crystal & space group & system & functional & remark & result & expt. \\
\hline
Ge$_{2}$IrPt & Pmn2$_{1}$ & (100) facet, 7.3 Å thick & DFT-LDA & - & DOS within ~0.2 eV of E$_{F}$ 0.567 states/eV per atom & - \\
BiSbSeTe$_{2}$ & Cm & neutral H$_\text{i}$, supercell size: 30 atoms, reference: pure elements & PBE+D3(BJ) & - & formation energy 1.16 eV & - \\
MoSeTe & P-3m1 & sheet, 1 layer & HSE06@PBE & doubtful & ionisation energy 5.61 eV & - \\
ordered Ga$_{0.5}$Al$_{0.5}$Sb$_{0.75}$As$_{0.25}$ & R3m & - & r2SCAN+D4 & doubtful: it includes the strain energy of another functional's geometry & ΔH$_{f}$ -0.25 eV per atom & - \\
LaYBi2Se4 & P4/mmm & - & GGA-PBE & doubtful & DOS within ~0.4 eV of E$_{F}$ 0.580 states/eV per atom & - \\
PbCl2-type calcium fluoride & - & (010) facet, 5.5 Å thick & GGA-PBEsol & - & ionisation energy 8.35 eV & CaF2 (Fm-3m): ionisation energy 11.96 eV (printed as work function, Fermi energy plus half the gap) \\
strontium disulfide (SrS$_{2}$) & I4/mcm & - & r²SCAN & - & unit cell dimension a 6.128 Å; lattice constant c 7.683 Å & a = 6.095, c = 7.616 Å (cell quoted from ICSD entry 642) \\
Sc2TaNbO8 & C2 & - & HSE & doubtful: it includes the strain energy of another functional's geometry & E$_{mix}$ (ref. ScTaO$_{4}$ and ScNbO$_{4}$, both C2/c) 0.335 meV/atom & - \\
ordered InP$_{0.8}$As$_{0.2}$ & R3m & - & r²SCAN & - & reciprocal of the direction-averaged inverse hole effective mass 0.150 mₑ & - \\
AuIn2 & Fm-3m & - & LDA (VWN) & - & DOS within ~0.2 eV of E$_{F}$ 0.344 states/eV per atom; average band velocity magnitude at E$_{F}$ 11.49 10⁵ m/s & - \\
ordered Sb$_{2}$Se$_{1.5}$Te$_{1.5}$ & Pm & - & PET-MAD-S 1.6 (machine-learned potential) & doubtful: it includes the strain energy of another functional's geometry & ΔH$_{f}$ -0.17 eV per atom & - \\
C$_{2}$SnZr & P3m1 & - & GGA-PBEsol & - & theoretical largest energy gap near the Fermi level 0.557 eV; theoretical electronic gap between occupied and empty levels 0.557 eV & - \\
As$_{2}$PdPtSr & P4/nmm & - & GGA-PBEsol & - & stiffness matrix element C33 166.1 GPa; stiffness matrix element C44 36.14 GPa; ν$_{H}$ 0.364; v$_{L}$ (polycrystal) 4.124 km/s; shear sound speed (polycrystalline) 1.908 km/s; θ$_{D}$ from the mean sound velocity 237.6 K & - \\
HfN$_{6}$Ti$_{3}$Zr$_{2}$ & Cm & S$_\text{N}$ (next to 1 Hf, 3 Ti and 2 Zr), doped with 4.17% sulfur & r²SCAN & - & DOS within ~0.4 eV of E$_{F}$ 0.381 states/eV per atom & - \\
AlIn$_{2}$P$_{2}$Sb & I4mm & neutral Sb$_\text{P}$ (next to 5 In), supercell size: 30 atoms, reference: pure elements & GGA-PBEsol & doubtful: it includes the strain energy of another functional's geometry & formation energy -0.22 eV & - \\
YAl2Ge2 & P-3m1 & As substituting for Ge, 1 in 12 & GGA-PBEsol & - & DOS within ~0.4 eV of E$_{F}$ 0.316 states/eV per atom & - \\
ordered Sn$_{0.5}$Ge$_{0.5}$Se$_{1.25}$S$_{0.75}$ & - & 2D sheet & PBE+D3(BJ) & doubtful & ionisation energy 6.00 eV & - \\
CrPAs & C2/m & neutral P-on-As antisite, 36-atom cell, from the pure elements & GGA-PBEsol & - & formation energy -0.42 eV & - \\
hafnium oxide (HfO$_{2}$) & - & slab model of the (100) surface, thickness ~7 Å, S replacing the outermost O atoms & BLYP & - & work function Φ 3.91 eV & - \\
Tl4V2O7 & P-3m1 & (10-10) surface, 15.8 Å film & HSE03 & - & theoretical band gap 3.36 eV & - \\
ordered Sn$_{0.5}$Si$_{0.5}$O$_{2}$ & Cmmm & neutral Li$_\text{i}$, supercell size: 24 atoms, reference: pure elements & DFT-LDA & doubtful: it includes the strain energy of another functional's geometry & formation energy 0.26 eV & - \\
TiIrO4 & Cmmm & (010) surface, 12.9 Å film & r²SCAN & - & theoretical band gap 0.00 eV & - \\
magnesium tantalate (MgTa$_{2}$O$_{6}$) & P4$_{2}$/mnm & - & PET-OMat-S+D3(BJ) (machine-learned potential) & - & average volume per atom 11.5 Å3/atom & volume 11.38 Å³/atom (diffraction) \\
GeSi$_{2}$ & P3m1 & Bi$_\text{Ge}$ (site 1 of 4), 1 of 12 replaced & DFT-LDA & - & unit cell dimension a 3.888 Å; lattice constant c 19.09 Å; average distance from the impurity site to the 4 nearest atoms 2.633 Å; relative change in volume per atom 1.673 % & - \\